Calculated properties

* Pb5SnTe6 (space group C2/m): LDA volume per atom 32.6 Å³/atom
* monoclinic ZrMo2O8 (space group C2/c), ε_[100] = +1%, uniaxial: PET-MAD-S 1.6 (machine-learned potential) volume per atom 13.0 Å³/atom [measured: unstrained ZrMo2O8 (C2/c): volume 13.00 Å³/atom (diffraction)]
* CrTiCN (space group R3m), under 7.5 GPa: GGA-PBEsol volume per atom 8.7 Å³/atom
* PdCu4Sn (space group F-43m): PET-MAD-S 1.6 (machine-learned potential) volume per atom 13.6 Å³/atom
* BaLiSi (space group P63/mmc): r2SCAN+SOC volume per atom 29.1 Å³/atom
* CsHS (space group I4mm): PBE0 volume per atom 34.2 Å³/atom
* Ta2O5 (space group Pmmn), at 10 GPa: BEEF-vdW volume per atom 13.6 Å³/atom [measured: Ta2O5 (Pmmm) at ambient pressure: volume 12.73 Å³/atom (diffraction)]
* NiAl4 (space group R-3m): HSE volume per atom 14.7 Å³/atom
* Cs3NbO2S2 (space group Imm2): PBEsol+U volume per atom 34.3 Å³/atom
* Ba2AuCu (space group R3m): HSE volume per atom 39.2 Å³/atom
* Bi4Sb2S3 (space group P-3m1), +0.75% biaxial strain in the (0001) plane: rVV10 volume per atom 29.9 Å³/atom
* ScTlSnBr6 (space group P312): GGA-PBEsol volume per atom 34.8 Å³/atom